Formula; Symmetry; Case; Functional; Result; measured
KSrCO₃F; P6̄m2, #187; uniaxially strained by +4.5% along [0001], zero transverse strain; r²SCAN; average electron effective mass 0.62 m0; -
cubic strontium titanium trioxide; -; -2% uniaxial strain parallel to [001]; DFT-LDA; calculated band gap 1.82 eV; unstrained SrTiO3 (perovskite, Pm-3m): band gap 3.3 eV
GaAlO₃; R3, #146; +3% biaxial strain parallel to (0001), zero out-of-plane strain; PBE+D3; calculated minimum direct energy gap 3.406 eV; GaAlO3 (alloy, R-3c): band gap 6.45 eV (film, XPS energy-loss onset)
famatinite-type Cu₃AsSe₄; -; at 1.5 GPa; r²SCAN; density of states within about 0.2 eV of the Fermi energy 0.237 states/eV per atom; -